When CaIrLa2 (R-3m) is calculated with r2SCAN, the atomic volume is 38.1 Å³/atom. When a neutral C-on-Au antisite in AuC2K (P4/mmm) (32-atom supercell) is calculated with rMS-RPBEl, the net magnetic moment of the simulation cell (spin only) is 1 μ_B and the maximum local spin moment is 0.251 μ_B. We ran PET-OMAD-S (machine-learned potential) on Al4Cu2Fe(1 0 1) (I4/mmm) (d_slab = 7.6 Å) and found that its γ_surf is 1.58 J/m2. When Al5Ba3SnSr2 (P-6m2) is calculated with r2SCAN, the lattice constant a is 5.975 Å and the c lattice constant is 11.08 Å. We ran LDA on CO4Si (P21) and found that its calculated maximum bandgap in the neighbourhood of the Fermi energy is 6.304 eV and its calculated energy gap between occupied and unoccupied states is 6.304 eV. When a P-for-Se substitution (next to 1 As and 1 Se) in As2Se5 (Fdd2) (substituted fraction x = 1/20) is calculated with r2SCAN (remark: doubtful), the net magnetic moment of the simulation cell (spin only) is 1 μ_B and the maximum local spin moment is 0.384 μ_B. Measurements on AlCa3Na3Sb4 (P63mc) find a = 10.012, c = 7.604 Å (200 K, diffraction). We ran r2SCAN on AlCa3Na3Sb4 (P63mc) and found that its lattice constant a is 10.03 Å and its c lattice constant is 7.608 Å. When the (100) surface of Sc4Ga2O (I4/mmm) (10.4 Å film) is calculated with r2SCAN, the γ_surf is 1.48 J/m2. When In2NbSe6Ta2(10-11) (R32) (d_slab = 5.1 Å) is calculated with HSE06, the electronic density of states near the Fermi level (within about 0.2 eV) is 0.129 states/eV per atom. When Ag substituting for Pt (site 2 of 3) in Ca2Pt4ZnSi3 (P-4m2) (1 in 16) is calculated with PET-MAD-S 1.6 (machine-learned potential), the substitution energy is 1.70 eV. When Ga2SSeTe (Cc) is calculated with HSE06, the calculated band gap is 2.55 eV. When a P-for-Se substitution (site 3 of 3) in MoSe3TeZr (P3m1) (substituted fraction x = 1/12) is calculated with LAK, the electronic density of states near the Fermi level (within about 0.4 eV) is 0.309 states/eV per atom. We ran r2SCAN+SOC on AlAu4(0 1 0) (Cmmm) (d_slab = 14.6 Å) and found that its work function is 5.14 eV. We ran HSE06 on Nb4Ti(1 0 0) (C2/m) (d_slab = 6.7 Å) (remark: doubtful: it includes the strain energy of another functional's geometry) and found that its γ_surf is 2.57 J/m2. We ran PET-OMat-S (machine-learned potential) on MoNb (Fd-3m) and found that its Hill shear modulus is 60.86 GPa, its Young's modulus E in the Hill approximation is 166.6 GPa, its elastic constant C11 is 332.0 GPa, its elastic constant C12 is 151.2 GPa, its elastic constant C44 is 46.47 GPa and its Poisson's ratio (Hill) is 0.369. When an Y-for-Hf substitution in ordered Hf0.5Zr0.5Zn2 (F-43m) (substituted fraction x = 1/4) is calculated with r2SCAN, the substitution energy is -0.09 eV. When Co2FeMn (I-4m2) is calculated with SevenNet-l3i5 (machine-learned potential), the formation energy is -0.01 eV/atom. We ran HLE16 on BiIn2Sb(1 1 0) (I-42d) (d_slab = 4.7 Å) and found that its calculated minimum vertical band gap is 1.655 eV. When Cl6ReTl2(1 1 1) (Fm-3m) (d_slab = 16.9 Å) is calculated with HSE06 (remark: not the ground state), the maximum local spin moment is 2.101 μ_B. When ordered Sc0.2In0.6Ga0.2N (R3m) is calculated with r2SCAN, the atomic volume is 14.5 Å³/atom. When a neutral Sb-on-P antisite (site 2 of 3) in ordered In0.5Al0.5P0.5Sb0.5 (Pmm2) (24-atom supercell) is calculated with r2SCAN, the average displacement of first-nearest-neighbor atoms away from the defect site is 0.189 Å and the largest host-atom relaxation distance is 0.213 Å. When BaSi(0 1 0) (Pnma) (d_slab = 10.2 Å) is calculated with PBEsol, the mean NN distance is 2.862 Å, the film thickness t from the outermost nuclear positions is 8.805 Å and the shortest interatomic distance is 2.354 Å. We ran HSE06 on Al5Co4V(1 1 0) (P4/mmm) (d_slab = 4.0 Å) and found that its electronic density of states near the Fermi level (within about 0.2 eV) is 0.405 states/eV per atom. We ran optPBE-vdW on a Ru-for-Co substitution in CoGeMn (P63/mmc) (substituted fraction x = 1/12) and found that its electronic density of states near the Fermi level (within about 0.4 eV) is 0.783 states/eV per atom, its spin polarization near the Fermi level is -10.59 %, its net magnetic moment of the simulation cell (spin only) is 34.66 μ_B and its maximum local spin moment is 2.515 μ_B. When a Hg-for-Tl substitution in a sheet of CaI3Tl (substituted fraction x = 1/6) is calculated with PBEsol, the substitution energy is 1.47 eV. We ran r2SCAN+SOC on neutral B in an interstitial position in C2SiTaTi2 (P-3m1) (48-atom supercell) and found that its electronic density of states near the Fermi level (within about 0.4 eV) is 0.299 states/eV per atom. When Ga2O7Si2(1 1 0) (C2/m) (d_slab = 9.7 Å) is calculated with HISS, the calculated minimum vertical band gap is 6.252 eV. When a neutral missing Zr atom (site 1 of 3) in AgZr5 (P4/mmm) (24-atom supercell) is calculated with r2SCAN+rVV10, the electronic density of states near the Fermi level (within about 0.4 eV) is 1.029 states/eV per atom. When Ag substituting for Cu in Ba2Cu2Cd2S5 (C2/m) (1 in 6) is calculated with PBEsol, the substitution energy is 0.14 eV. When BiCHf2(11-20) (P63/mmc) (d_slab = 5.1 Å) is calculated with r2SCAN+SOC (remark: doubtful: it includes the strain energy of another functional's geometry), the γ_surf is 1.68 J/m2. When ordered Hg0.2Zn0.8Se0.2Te0.8(11-20) (R3m) (d_slab = 8.6 Å) is calculated with r2SCAN, the valence band maximum below the vacuum level is 5.47 eV. When MnO4Ti(0 0 1) (P2/c) (d_slab = 7.3 Å) is calculated with r2SCAN+rVV10 (remark: not the ground state), the γ_surf is 1.79 J/m2.